PBE+D3 gives CuSiO₃·H₂O in R-3 (remark: in its own antiferromagnetic order) a net magnetic moment of 0.00 μB/atom.
r²SCAN+rVV10 gives AlB2-type yttrium disilicide a formation energy of -0.58 eV/atom.
DFT-LDA gives δ-aluminium oxide hydroxide in Pmn2₁ a lattice constant a of 2.812 Å, a lattice constant b of 4.144 Å and a lattice constant c of 4.655 Å. In experiments on it, a = 2.83 Å (single crystal, 295 K, single-crystal X-ray diffraction, on the paper's own axes).
revPBE+D3 gives PrPt₂ in Fd-3m a lattice constant a of 7.715 Å. In experiments on it, a = 7.709 Å (diffraction).
r²SCAN+D4 predicts that neodymium orthovanadate (NdVO₄) in I4₁/amd (remark: the highest of several in any direction) has a LO phonon at Γ of 960 cm⁻¹.
r²SCAN+U+rVV10 predicts that cubic perovskite thallium manganese trichloride in Pm-3m has a volume of 24.8 Å³/atom.
r²SCAN+rVV10, corrected for spin-orbit coupling gives Ce₃Pd₃Bi₄ in I-43d a formation energy of -0.87 eV/atom.
r²SCAN gives beta-plumbous fluoride (at the r2SCAN+D4 geometry) an electronic permittivity of 3.16. In the lab, it shows an electronic permittivity of 2.9 (fluorite, approximate value).